compound & symmetry & lab value & method & volume [Å³ per atom] \\
\hline
MgPdRh2O6 & Cmmm & - & DFT-r2SCAN & 11.0 \\
Y6Rh2Zn & Immm & - & DFT-r2SCAN & 25.4 \\
RuCo$_{2}$La & R-3m, No. 166 & - & DFT-r2SCAN & 19.0 \\
Al$_{5}$Mg$_{2}$Y & I4/mmm, No. 139 & - & DFT-r2SCAN & 19.1 \\
W$_{2}$AlTlO$_{8}$ & P-3m1, No. 164 & - & DFT-r2SCAN & 16.6 \\
Lu2Mo3O12 & Pbcn & - & DFT-r2SCAN & 19.9 \\
Pr$_{3}$Si$_{2}$S$_{8}$Cl & C2/c, No. 15 & volume = 23.02 Å³/atom (diffraction) & DFT-r2SCAN & 23.8 \\
C$_{10}$H$_{11}$MnO$_{3}$ & P2$_{1}$/m, No. 11 & - & r2SCAN+rVV10 & 9.4 \\
Y2H4S & R-3m & - & DFT-r2SCAN & 11.9 \\
Pt$_{6}$PdMg$_{2}$ & P4$_{2}$/mnm, No. 136 & - & DFT-r2SCAN & 15.3 \\
CuPdYCa & Amm2, No. 38 & - & DFT-r2SCAN & 22.6 \\
InAuHf$_{2}$ & P4/mmm, No. 123 & - & DFT-r2SCAN & 20.2 \\